First-principles data

NiSi, (001) film, about 11 Å thick, with Ge for the outermost Si
functional: PBEsol
workfunction: 4.54 eV

orthorhombic Hf₂O₈SiSn (Cmm2), neutral O vacancy (V_{O}) (site 4 of 4), 24-site supercell
functional: WC
theoretical width of the largest electronic gap close to EF: 1.730 eV
theoretical E_gap (HOMO-LUMO): 1.730 eV

orthorhombic InN₃ScY (Pmmm), neutral Sc vacancy (V_{Sc}), 24-site supercell
functional: PBE
average outward displacement of the defect's nearest neighbors: 0.229 Å
displacement d_max of the most displaced host atom: 0.282 Å

HfZrCu2Si4 (P4mm)
functional: PBEsol
remark: doubtful
electronic DOS in a window of about ±0.4 eV centered on the Fermi energy: 0.343 states/eV per atom

tetragonal zirconium orthogermanate (I4₁/a), (001) facet, 10.5 Å slab
functional: PBEsol
γ_surf: 1.09 J/m2

zinc blende aluminium arsenide, (110) facet, 10.0 Å slab
functional: PBEsol
CBM depth below vacuum: 4.67 eV
expt.: AlAs (zincblende, F-43m): electron affinity 3.5 eV (298 K)

Na3Sc3Ag6As4P2 (P321)
functional: PET-MAD-S 1.6 (machine-learned potential)
Hill-averaged shear modulus GH: 31.27 GPa
Hill-averaged Young's modulus: 80.36 GPa
maximum zone-centre vibrational frequency of the computational cell: 268.4 cm^-1
ΔH_mix relative to NaScAg₂As₂ (P-62m) and NaScAg₂P₂ (P-62m): -0.204 meV atom⁻¹
polycrystalline Poisson's ratio ν (Hill average): 0.285
longitudinal sound velocity vl (polycrystalline): 4.235 km/s

γ-tellurium(IV) oxide, (010) facet, 10.2 Å slab
functional: HSE06@PBE
CBM depth below vacuum: 2.56 eV

orthorhombic MgTe₃Zn₂ (Imm2), (100) facet, 6.5 Å slab
functional: HSE06@PBE
theoretical lowest direct band-gap energy E_dir: 2.783 eV

Cu3Au-type Pt₃Ti, (111) facet, 13.5 Å slab
functional: rev-vdW-DF2
remark: doubtful: it includes the strain energy of another functional's geometry
γ_surf: 2.02 J/m2

2H-gallium monosulfide, free-standing 2D crystal, N = 2 layers
functional: r2SCAN+rVV10
theoretical lowest direct band-gap energy E_dir: 2.629 eV
expt.: bulk GaS (P63/mmc): smallest direct gap 2.79 eV (powder, diffuse reflectance)

triclinic AlGa₂O₆Sc (P1)
functional: WC
remark: doubtful: it includes the strain energy of another functional's geometry
ΔEf: -2.69 eV per atom

orthorhombic GeMoSi (Cmcm), (001) facet, 11.6 Å slab
functional: PW91
remark: doubtful: it includes the strain energy of another functional's geometry
γ_surf: 1.82 J/m2

B-Ta2O5 (C2/c), (001) surface, 13.4 Å film
functional: PBEsol
CBM depth below vacuum: 5.76 eV
expt.: Ta2O5 (phase not stated): electron affinity 3.2 eV

bcc indium metal
functional: LDA
electronic DOS in a window of about ±0.2 eV centered on the Fermi energy: 0.471 states/eV per atom
average vF: 14.44 10⁵ m/s

δ-gallium monoselenide (P6₃mc), free-standing 2D crystal, 1 monolayer
functional: r2SCAN+D3(BJ)
IP: 6.06 eV
expt.: GaSe (phase not stated): ionisation energy 5.4 eV

CdAg5In2 (I4/mmm)
functional: PBEsol
mean atomic volume: 18.2 Å^3/atom

orthorhombic AsNbPTa (Imm2)
functional: PBEsol
remark: doubtful: it includes the strain energy of another functional's geometry
ΔEf: -0.85 eV per atom

NiAs-type lanthanum monoiodide, (11-20) facet, 8.0 Å slab
functional: PBEsol
electronic DOS in a window of about ±0.2 eV centered on the Fermi energy: 0.901 states/eV per atom

hexagonal GaSeTeTl (P6₃mc), free-standing 2D crystal, 1 monolayer
functional: LDA
workfunction: 4.88 eV

W2RuIrO8 (Cmm2), neutral Ir-on-W antisite (site 2 of 2), 24-atom cell, from the pure elements
functional: r2SCAN+rVV10
remark: doubtful: it includes the strain energy of another functional's geometry
formation enthalpy: 3.37 eV

orthorhombic nickel monophosphide (Pbca), (010) facet, 6.9 Å slab
functional: PET-OMat-S (machine-learned potential)
γ_surf: 0.80 J/m2

orthorhombic AlGa₂P₃ (Imm2), (100) facet, 11.7 Å slab
functional: HSE06@PBE
theoretical energy gap: 1.95 eV

trigonal NbS₃SeW (P3m1), neutral S vacancy (V_{S}) (site 3 of 3), 24-site supercell
functional: optB88-vdW
remark: doubtful
electronic DOS in a window of about ±0.4 eV centered on the Fermi energy: 0.435 states/eV per atom

monoclinic ordered Ga₀.₄Al₀.₆Sb (C2), (100) facet, 19.4 Å slab
functional: RPBE
IP: 4.48 eV

Br₂NbSe₂, substitutional Hf on the Nb site (Hf_{Nb}) in a sheet, 1 in every 6 substituted
functional: PBEsol
total magnetization of the cell: 1 μB
maximum local spin moment: 0.484 μB

wurtzite magnesium selenide (P6₃mc), (11-20) facet, 6.3 Å slab
functional: r2SCAN
average distance from each atom to its closest neighbor: 2.515 Å
vertical distance between the film's topmost and bottommost nuclei: 4.450 Å
shortest interatomic contact: 2.491 Å

In2AlSbAs2 (P3m1), (11-20) surface, 6.6 Å film
functional: HSE06
theoretical lowest direct band-gap energy E_dir: 1.126 eV

trigonal AsGa₃P₂ (P3m1), (11-20) facet, 5.8 Å slab
functional: r2SCAN
theoretical energy gap: 0.53 eV

orthorhombic Co₅IrMoW (Amm2)
functional: MS2
remark: doubtful: it includes the strain energy of another functional's geometry
ΔEf: -0.12 eV per atom

CuPt-ordered GaAs₀.₅Sb₀.₅ (R3m), (11-20) facet, 8.3 Å slab
functional: PBE
IP: 4.64 eV

NbMoN2 (P3m1), (11-20) surface, 4.4 Å film
functional: PET-MAD-S 1.6 (machine-learned potential)
γ_surf: 2.75 J/m2